First-principles data

HSE gives B substituting for Si in Ca2GeSiN4 (I-4) (1 in 4) (remark: doubtful: it includes the strain energy of another functional's geometry) a ΔE_sub of 4.13 eV.
GGA-PBEsol predicts that La8Ir3 (R-3) has an electronic density of states near the Fermi level (within about 0.4 eV) of 1.118 states/eV per atom.
HSEsol gives potassium incorporated on the cesium sublattice (K_Cs) in ordered Cs₀.₅Rb₀.₅TlI₂ (P2/m) (substituted fraction x = 1/4) a computed widest band gap in the vicinity of the Fermi level of 3.593 eV and a computed electronic gap between occupied and empty levels of 3.593 eV.
GGA-PBEsol predicts that TaAuAg (P4/nmm) (remark: without LO-TO splitting) has a maximum zone-center phonon frequency (no LO-TO splitting) of 192 cm⁻¹.
r²SCAN gives a SrIr₂Ge₂(100) slab (I4/mmm) (4.2 Å slab) a nearest-neighbor distance averaged over all atoms of 2.538 Å, a geometric slab thickness excluding atomic radii of 2.694 Å and a minimum nearest-neighbour distance of 2.388 Å.
HSE gives a thin (100)-oriented layer of WRh₂Co (approximately 8 Å in thickness, {0001}-oriented in the parent hexagonal frame, iridium in place of the outermost cobalt) (remark: doubtful) a work function of 5.38 eV.
r²SCAN predicts that a neutral oxygen monovacancy (V_O) (site 1 of 2) in La₂IrRhP₂O₂ (P-4m2) (calculated in a cell of 32 atoms) has an electronic density of states near the Fermi level (within about 0.4 eV) of 0.490 states/eV per atom.
revTPSS predicts that GeTe (Fmmm) has an electronic density of states near the Fermi level (within about 0.4 eV) of 0.277 states/eV per atom.
PET-OMAD-S (machine-learned potential) predicts that ordered Hf₀.₅Zr₀.₅TiAs (Cmcm) has a volume per atom of 17.0 Å3/atom.
GGA-PBEsol predicts that a ScTiNi(001) slab (Pnma) (11.0 Å slab) has a computed E_gap of 0.00 eV.
HSE gives Ba₂CuTeO₆ (I4/mmm) a computed widest band gap in the vicinity of the Fermi level of 2.290 eV, a computed electronic gap between occupied and empty levels of 2.290 eV and a max. atomic spin moment m_s of 0.790 μ_B.
PET-OMat-S (machine-learned potential) gives Mo₂CuAl₃ (P6₃/mmc) a K_0 of 156 GPa.
GGA-PBEsol predicts that a Ru₂Co(11-20) slab (P-6m2) (7.9 Å slab) has a computed E_gap of 0.00 eV.
LDA predicts that scandium incorporated on the calcium sublattice (Sc_Ca) (site 2 of 2) in Ca₂ZrSnN₄ (P2/m) (substituted fraction x = 1/8) has a computed widest band gap in the vicinity of the Fermi level of 0.855 eV and a computed electronic gap between occupied and empty levels of 0.000 eV.
HSE predicts that germanium incorporated on the antimony sublattice (Ge_Sb) in AgSbTe₂ (I4₁/amd) (substituted fraction x = 1/8) has a computed electronic gap between occupied and empty levels of 0.000 eV.
SOGGA gives chalcopyrite AgGaSe2 (I-42d) an elastic stiffness coefficient c44 of 20.83 GPa, a Hill-averaged Poisson ratio of 0.372, a polycrystalline longitudinal elastic wave velocity v_l of 3.852 km/s, a polycrystalline shear wave velocity of 1.738 km/s and a θ_D from elastic constants of 202.4 K. Experimentally, AgGaSe2 (I-42d) has a C44 of 21.2 GPa (inelastic neutron scattering) and a Debye temperature of 156 K (chalcopyrite).
r2SCAN+SOC predicts that Sn₅BiSb₄ (Fmmm) has an electronic density of states near the Fermi level (within about 0.4 eV) of 0.492 states/eV per atom.
r²SCAN gives a neutral potassium monovacancy (V_K) in RbKNaSb (F-43m) (calculated in a cell of 32 atoms) (remark: doubtful: the moment doesn't fit the electron count, so bands are partly filled on this k-mesh) a M_tot per cell of 0.865 μ_B and a max. atomic spin moment m_s of 0.096 μ_B.
r2SCAN+SOC predicts that Ta₄PdIr₁₁ (P4/mmm) (intermediate pair) has an electronic density of states near the Fermi level (within about 0.4 eV) of 0.376 states/eV per atom.
HSE predicts that the (10-10) surface of Sr2MgS3 (P-3m1) (14.0 Å film) has a specific surface energy of 0.87 J/m2.
r²SCAN predicts that a PdNi₂Ge₂(010) slab (Pm) (5.5 Å slab) has a work function of 4.77 eV.
r²SCAN predicts that stannite Cu₂ZnSnSe₄ has a computed widest band gap in the vicinity of the Fermi level of 0.317 eV and a computed electronic gap between occupied and empty levels of 0.000 eV. In experiments on Cu2ZnSnSe4 (kesterite, I-4), the band gap is 1.05 eV (direct, at zone centre, diffuse reflectance and transmission).
HSE predicts that a Cs₄RbCuSb₂(10-10) slab (R-3m) (9.1 Å slab) has an E_vac − E_VBM of 1.49 eV.
r2SCAN+SOC gives ZrAuGa (F-43m) a hole conductivity effective mass (directional harmonic mean) of 0.545 m_e.
HSE predicts that VWIr₂ (Imma) has a computed E_gap of 0.00 eV.
rev-vdW-DF2 gives the (11-20) surface of Nb2GaC (R-3m) (9.4 Å film) an electronic density of states near the Fermi level (within about 0.2 eV) of 0.605 states/eV per atom.
PET-OMAD-S (machine-learned potential) gives a neutral palladium monovacancy (V_Pd) in Ti₂MoPd (Fm-3m) (32 atoms per supercell, pure elements as reference) an E_form of 3.21 eV.
GGA-PBEsol predicts that a CaNiAgGe(100) slab (P4/nmm) (5.9 Å slab) (remark: doubtful) has an electronic density of states near the Fermi level (within about 0.2 eV) of 0.328 states/eV per atom.
r²SCAN gives copper incorporated on the indium sublattice (Cu_In) in wolframite-type InVO₄ (P2/c) (substituted fraction x = 1/4) a computed electronic gap between occupied and empty levels of 0.577 eV.
vdW-DF3-opt1 predicts that Nb3Mo3PbSi (R3) has an electronic density of states near the Fermi level (within about 0.4 eV) of 0.501 states/eV per atom.
GGA-PBEsol gives LaNi₂Pt₂Ga₆ (Amm2) an E_form of -0.66 eV per atom.
HSE12 predicts that the (100) surface of Ba2Au5Ga (I4mm) (16.3 Å film) (remark: doubtful) has an electronic density of states near the Fermi level (within about 0.2 eV) of 0.256 states/eV per atom.